Calculated properties

Hf2MnCo3 (R-3m)
functional: WC
total magnetic moment per atom: 0.41 μB/atom

WCrNi6 (Pmm2), -1% [010] uniaxial strain
functional: vdW-DF2
total magnetic moment per atom: 0.00 μB/atom

K4Na2PBi (P-6m2), on the lattice of K4Na2AsBi
functional: PET-MAD-S 1.6 (machine-learned potential)
compression modulus: 13 GPa

NbMoNi2Co4 (Cmmm)
functional: OFR2
density of states N(E) averaged over approximately EF ± 0.2 eV: 0.659 states/eV per atom
spin polarization around the Fermi energy: -46.34 %
highest spin moment of any atom: 0.197 μ_B

Ca2MgSe3 (Immm)
functional: PET-OMat-S (machine-learned potential)
lowest zone-center optical phonon frequency (negative if imaginary): 53.53 cm-1

CBr3F (Pnma)
functional: mBEEF
calculated lowest direct bandgap: 3.976 eV

CuInBr4 (C2/m), under biaxial strain of +2.4% in the (100) plane, other dimensions fixed
functional: rev-vdW-DF2
strain energy per atom: 6.267 meV per atom
average in-plane normal stress (+ tensile, − compressive): 1.549 GPa

VPt3 (Pm-3m)
functional: DFT-PBEsol
total magnetic moment per atom: 0.31 μB/atom
lab value: saturation moment per atom 0.025 μB (4.2 K, high-field magnetization to 150 kOe)

C4H12I2CuN20 (P4nc)
functional: PBEsol+DMFT
maximum PM-phase persistent d-shell moment: 0.727 μ_B
max. instantaneous d moment: 0.874 μ_B

ε-Bi2O3 (Pccn), +2% uniaxial strain along [100]
functional: DFT-r2SCAN
median optical transition energy: 6.367 eV

LiCa2AgCl6 (R3), pressurized to 0.5 GPa
functional: N12
atomic volume: 23.8 A^3/atom

CaLaFe4Si4 (P4/mmm)
functional: AM05
remark: doubtful: it includes the strain energy of another functional's geometry
heat of formation: -0.59 eV/atom

CrCo2Se4 (C2/m)
functional: SevenNet-l3i5 (machine-learned potential)
heat of formation: -0.35 eV/atom

AlAsSiS (P3m1), under biaxial strain of +1% in the (0001) plane, other dimensions fixed
functional: HSE06+D3
calculated Eg: 1.97 eV

NbNi2 (Fd-3m)
functional: DFT-r2SCAN
atomic volume: 12.7 A^3/atom

ScBiIn2O6 (P-6m2)
functional: DFT-r2SCAN
hole eff. mass (directional harmonic avg.): 1.826 m0